First-principles data

PtNi2 (P-3m1) | AM05 | density of states within about 0.2 eV of the Fermi level: 1.611 states/eV per atom | mean Fermi velocity: 2.848 10⁵ m/s | spin polarisation near the Fermi level: -75.47 % | largest spin moment on one atom: 0.738 μB
Rb2KAlF6 (Fm-3m) | HSEsol | calculated band gap: 8.80 eV
AuCuBr2 (P-4m2), lattice parameters set to AgCuBr2 values | PBE+D3(BJ) | mean distance to the nearest neighbour: 2.685 Å | mean distance from the Au site to its 8 nearest neighbours: 2.770 Å
VTiGe2 (P-6m2) | DFT (LDA) | calculated band gap: 0.00 eV
In2Ga3AlP6 (P3m1) | DFT-PBEsol | hole mass (harmonic mean over directions): 0.274 m_e
NbAs (P-6m2) | DFT-PBE (remark: without LO-TO splitting) | highest zone-center phonon frequency: 258 cm-1; vs observed: NbAs (I41md): highest zone-centre phonon 268 cm⁻¹ (at room temperature, by Raman spectroscopy, on a single crystal)
Hf2HgN2 (P4mm) | DFT-PBEsol | density of states within about 0.2 eV of the Fermi level: 0.331 states/eV per atom
InGaO3 (R32), -2.4% biaxial strain in the (0001) plane | RPBE (remark: doubtful) | hole mass (harmonic mean over directions): 2.576 m_e
PtCu6 (R-3m), (0001) in-plane biaxial strain of -3% | r2SCAN+rVV10 | density of states within about 0.2 eV of the Fermi level: 0.303 states/eV per atom
K2PtBr4 (P4/mmm), (001) in-plane biaxial strain of +2.4% | DFT (r2SCAN) | calculated band gap: 1.70 eV
HfTaB2 (P4/mmm), lattice parameters set to HfTaC2 values | DFT (r2SCAN) | density of states within about 0.2 eV of the Fermi level: 0.270 states/eV per atom | mean Fermi velocity: 8.802 10⁵ m/s | shear modulus (Hill average): 171.2 GPa | Young's modulus (Hill average): 434.8 GPa | elastic constant C11: 521.0 GPa | elastic constant C12: 294.4 GPa
RhNiAl2 (P4/mmm), -3.6% equibiaxial strain in (001), other strain components zero | DFT-PBEsol | lowest optical phonon at the zone centre (negative if imaginary): 175.9 cm⁻¹
cubic perovskite BaMoO3 (Pm-3m), +3% biaxial strain in the (110) plane | MACE-MPA-0 (machine-learned potential) | lowest optical phonon at the zone centre (negative if imaginary): 76.02 cm⁻¹
FeTaO4 (I4_1md) | PBE+U | volume: 11.4 Å³/atom
Na2Sr2CS (P-6), +1.5% uniaxial strain parallel to [0001] | DFT-PBEsol | mean transverse strain: -0.407 %
Bi2Se (I4_1/amd), +1.5% strain along the [001] axis, no transverse cell relaxation | DFT-PBEsol | mean distance to the nearest neighbour: 2.959 Å | shortest distance from Bi to its first shell of neighbours: 2.959 Å | longest distance from Bi to its first shell of neighbours: 3.223 Å
Sn3N4 (P31c) | DFT (r2SCAN) | mean electron effective mass: 0.11 m_e
Zn5Sn (R32), under an applied pressure of 15 GPa | DFT-PBE | density of states within about 0.2 eV of the Fermi level: 0.299 states/eV per atom
CCr2 (P-3m1) | DFT-PBEsol | formation energy: -0.12 eV/atom
rock salt AgBr, (111) in-plane biaxial strain of -0.5% | DFT (r2SCAN) | mean electron effective mass: 0.22 m_e; vs observed: unstrained AgBr (Fm-3m): electron mass 0.29 m_e
Sn3Pb3C4Ge2 (P3m1) | rev-vdW-DF2 | formation energy: 0.92 eV/atom
ScPb2TaO6 (Pmm2), +2% uniaxial strain parallel to [001] | DFT-PBE | lattice constant a: 4.027 Å | lattice constant b: 8.156 Å | lattice constant c: 4.366 Å | density: 8.526 g/cm³ | mean distance to the nearest neighbour: 2.055 Å | shortest distance from Sc to its first shell of neighbours: 2.004 Å
KMnH3 (Pm-3m), spins alternating (001) planes | DFT-PBE | calculated band gap: 0.00 eV
MoHfS4 (P-6m2) | PBE+D3(BJ) | volume: 19.2 Å³/atom
TiSi (Cmmm), +1.5% biaxial strain in the (001) plane | PET-OMAD-S (machine-learned potential) (remark: without LO-TO splitting) | highest zone-center phonon frequency: 364 cm-1
ZrNbMo2N4 (P2/m), (001) in-plane biaxial strain of -0.75% | DFT (r2SCAN) | density of states within about 0.2 eV of the Fermi level: 0.303 states/eV per atom | energy relative to the unstrained cell: 2.319 meV/atom | mean in-plane stress, positive in tension: -4.779 GPa
PbSiCTe (R3m), under an applied pressure of 2 GPa | DFT (r2SCAN) (remark: doubtful: the gap is so narrow that the bands may be inverted) | mean electron effective mass: 0.27 m_e
HfSi5N8 (Pm) | PET-MAD-S 1.6+D3(BJ) (machine-learned potential) | volume: 11.3 Å³/atom
CaMnAsBi (I4/mmm), +4.5% biaxial strain in the (001) plane | MACE-MPA-0 (machine-learned potential) | volume: 26.4 Å³/atom
Mg (R-3m) | EAM (force field) | volume: 23.1 Å³/atom; vs observed: Mg (P63/mmc): volume 23.79 Å³/atom (diffraction)
AlBNP (P-6m2), +2% uniaxial strain parallel to [11-20] | PBE+D3(BJ) | energy relative to the unstrained cell: 6.495 meV/atom | uniaxial stress, positive in tension: 7.350 GPa
ordered Hf0.75Zr0.25Se2 (Pmm2) | DFT-PBEsol | formation energy: -1.05 eV/atom